Simulation summary

PET-OMAD-S+D3(BJ) (machine-learned potential) predicts that HgMg₂SeTe₂ (space group P3m1, No. 156) (+2.4% biaxial strain in the (0001) plane, other dimensions held) (remark: without LO-TO splitting) has a highest Γ-point phonon frequency of 281 cm⁻¹. PET-OMAD-S (machine-learned potential) predicts that AlMoN₂ (space group P4/mmm, No. 123) (on the lattice of MoVN2) (remark: without LO-TO splitting) has a highest Γ-point phonon frequency of 648 cm⁻¹. GFN1-xTB (tight binding) gives Al2PAs (space group Cm) (remark: without LO-TO splitting) a highest Γ-point phonon frequency of 400 cm⁻¹. EAM (force field) gives L12 Ni₃Ti (remark: without LO-TO splitting) a highest Γ-point phonon frequency of 339 cm⁻¹. PBE+D4 predicts that Ga₂NP (space group P-4m2, No. 115) (at 8 GPa) (remark: without LO-TO splitting) has a highest Γ-point phonon frequency of 537 cm⁻¹. SevenNet-l3i5 (machine-learned potential) predicts that Ag2TaNbO6 (space group R-3) (remark: without LO-TO splitting) has a highest Γ-point phonon frequency of 867 cm⁻¹. MACE-MPA-0 (machine-learned potential) gives NiO₃V (space group Cmcm, No. 63) (remark: without LO-TO splitting) a highest Γ-point phonon frequency of 940 cm⁻¹. DFT-r2SCAN predicts that titanium monosulfide (space group P-6m2, No. 187) (remark: without LO-TO splitting) has a highest Γ-point phonon frequency of 377 cm⁻¹. DFT (LDA) predicts that lithium bismuthate (space group R-3, No. 148) (remark: without LO-TO splitting) has a highest Γ-point phonon frequency of 544 cm⁻¹. DFT-r2SCAN predicts that MnB2 (space group P6/mmm) (-1.2% biaxial strain in the (11-20) plane) (remark: not the ground state; doubtful; without LO-TO splitting) has a highest Γ-point phonon frequency of 704 cm⁻¹. DFT-PBEsol predicts that CdS₄Zn₃ (space group Pm, No. 6) (-0.8% biaxial strain in the (100) plane) (remark: without LO-TO splitting) has a highest Γ-point phonon frequency of 345 cm⁻¹. DFT-PBE gives Ga₂N₃Y (space group P3m1, No. 156) (remark: without LO-TO splitting) a highest Γ-point phonon frequency of 675 cm⁻¹. PET-MAD-S 1.6+D3(BJ) (machine-learned potential) predicts that GaP₂Y (space group P3m1, No. 156) (remark: without LO-TO splitting) has a highest Γ-point phonon frequency of 357 cm⁻¹. PBE+D2 predicts that antifluorite lithium telluride (space group Fm-3m, No. 225) (remark: without LO-TO splitting) has a highest Γ-point phonon frequency of 364 cm⁻¹. vdW-DF-C09 gives CO₆Si₂ (space group C2, No. 5) (remark: without LO-TO splitting) a highest Γ-point phonon frequency of 1135 cm⁻¹. Measurements on GeO2 (rutile-type, P42/mnm) find a highest zone-centre phonon of 873 cm⁻¹ (300 K, micro-Raman spectroscopy). DFT (LDA) predicts that germania (space group I4₁/amd, No. 141) (remark: without LO-TO splitting) has a highest Γ-point phonon frequency of 819 cm⁻¹.